Simulation summary

hybrid DFT (HSE06) run on Sr2ZnO3 (Immm) finished: calculated energy band gap = 3.79 eV
r²SCAN0 run on BeCu₂SnSeS₃ (No. 1), P = 5 GPa finished: calculated energy band gap = 2.75 eV
hybrid DFT (HSE06) run on CsCu₂BiCl₆ (No. 148), uniaxially strained by -2% along [0001] finished: calculated energy band gap = 3.46 eV
r²SCAN+D4 run on Cd2Zn2S3Te (R3m), -3% biaxial strain in the (0001) plane finished: calculated energy band gap = 0.00 eV
hybrid DFT (HSE06) run on MnWF₆ (No. 148) (remark: doubtful) finished: calculated energy band gap = 1.95 eV
optB88-vdW run on TlI (Fm-3m) finished: calculated energy band gap = 2.07 eV [experiment: TlI (Cmcm): band gap = 2.79 eV]
DFT (PBEsol) run on VNb₂CN₂ (No. 38), constrained to the TaNb₂CN₂ lattice finished: calculated energy band gap = 0.00 eV
GW (G₀W₀@PBEsol) run on Al2B3N5 (R3m) finished: calculated energy band gap = 3.98 eV
hybrid DFT (HSE06) run on LiNiBr4 (I-4) (remark: not the ground state) finished: calculated energy band gap = 2.09 eV
DFT (PBEsol) run on Fr₂Mn₂Br₅Cl (No. 38) (remark: not the ground state) finished: calculated energy band gap = 0.92 eV
hybrid DFT (HSE06) run on Ba₃P₂Se₈ (No. 166) finished: calculated energy band gap = 1.39 eV
r²SCAN-L run on YZnCuSi2 (I-4m2) finished: calculated energy band gap = 0.00 eV
hybrid DFT (HSE06) run on BaCaSbF (No. 129), constrained to the BaCaAsF lattice finished: calculated energy band gap = 1.62 eV
r²SCAN+rVV10 run on LaZnSi (No. 187), (0001) biaxial strain, ε = +2% finished: calculated energy band gap = 0.00 eV
evGW0@r²SCAN run on BaSiTeO₆ (No. 188) finished: calculated energy band gap = 6.49 eV
r²SCAN+D3(BJ)-ATM run on Rb₂TlSbO₄ (No. 44) finished: calculated energy band gap = 3.25 eV
r²SCAN+D3(BJ)-ATM run on K₂BaPtO₄ (No. 119) finished: calculated energy band gap = 0.00 eV
hybrid DFT (HSE06) run on CrReNi₈ (No. 83) finished: calculated energy band gap = 0.00 eV
hybrid DFT (HSE06) run on AgGeNS (No. 15) finished: calculated energy band gap = 1.74 eV
DFT (r2SCAN) run on Ni3PdSi8 (Pm-3m) finished: calculated energy band gap = 0.00 eV
hybrid DFT (HSE06) run on Ga2S2Se (Cc), -3% biaxial strain in the (001) plane finished: calculated energy band gap = 2.77 eV
hybrid DFT (HSE06) run on SrTiN₂ (No. 129) finished: calculated energy band gap = 1.95 eV [experiment: band gap = 1.63 eV (polycrystal, optical absorption edge)]
hybrid DFT (HSE06) run on HfTeH₂ (No. 160) finished: calculated energy band gap = 0.82 eV
DFT (LDA) run on PtPdSi (No. 216) finished: calculated energy band gap = 0.00 eV
r²SCAN+rVV10 run on SrNi2SiGe (Fmm2) finished: calculated energy band gap = 0.00 eV
hybrid DFT (HSE06) run on Sr₂AuSb (No. 225) finished: calculated energy band gap = 0.87 eV
AM05 run on CdMg₂S₃ (No. 156) finished: calculated energy band gap = 2.15 eV
hybrid DFT (HSE06) run on PbCl2 (P21/m), +1% biaxial strain in the (100) plane finished: calculated energy band gap = 4.37 eV [experiment: unstrained PbCl2 (orthorhombic, Pnma): band gap = 4.88 eV (298 K)]
GW (G₀W₀@HSE06) run on MgCdHgZnTe₄ (No. 6) finished: calculated energy band gap = 1.80 eV
HISS+SOC run on Na2CdCl4 (Cmmm), on the lattice of Na2MgCl4 finished: calculated energy band gap = 6.09 eV
hybrid DFT (HSE06) run on IrPO₄ (No. 109) finished: calculated energy band gap = 2.41 eV
DFT (LDA) run on Zr₂TaNbO₈F₂ (No. 3), (001) biaxial strain, ε = +2.25% finished: calculated energy band gap = 3.17 eV